## Pd2Si3 in P6_3/mmc, no. 194
rev-vdW-DF2 results
density of states within about 0.2 eV of the Fermi level: 0.297 states/eV per atom

## ZnHfN2 in I4_1/amd, no. 141
r²SCAN results
hole mass (harmonic mean over directions): 0.572 m_e
energy relative to the P3m1 structure: 61.05 meV/atom

## Co3CuAl4 in P4/mmm, no. 123
GGA-PBEsol results
volume: 11.6 Å³ per atom

## NbV3C4 in Pmmm, no. 47
GGA-PBEsol results
elastic Debye temperature: 907.2 K

## B19 WIr in Pmma, +0.8% biaxial strain in the (001) plane
r²SCAN results
density of states within about 0.2 eV of the Fermi level: 0.588 states/eV per atom
mean Fermi velocity: 6.030 10⁵ m/s
energy relative to the unstrained cell: 4.233 meV/atom
mean in-plane stress, positive in tension: 5.861 GPa

## PtCu3 in Pm-3m, +2% uniaxial strain along [110]
MEAM (force field) results
lowest optical phonon at the zone centre (negative if imaginary): 101.8 cm⁻¹

## MgHg2S3 in Cc, +2.4% uniaxial strain along [010]
GGA-PBEsol results
remark: without LO-TO splitting
highest zone-center phonon: 338 cm⁻¹

## MgZn5S5Se in P3m1
LAK results
calculated band gap: 2.66 eV

## WSe2 in P42/mnm
HSE results
volume: 20.9 Å³ per atom
lab value: WSe2 (P63/mmc): volume = 20.15 Å³/atom (diffraction)

## LiThNTe in R-3m, no. 166
GGA-PBEsol results
remark: doubtful
mean electronic relative permittivity: 7.823
long-wavelength refractive index (mean over directions): 2.797

## Cd2Sn2P3Sb in C2, no. 5, +1.5% equibiaxial strain in (010)
r²SCAN results
longest distance from Cd to its first shell of neighbours: 2.807 Å
strain normal to the (010) plane: -1.698 %

## Pt5Ni in P4/mmm, no. 123
OFR2 results
formation energy: -0.04 eV per atom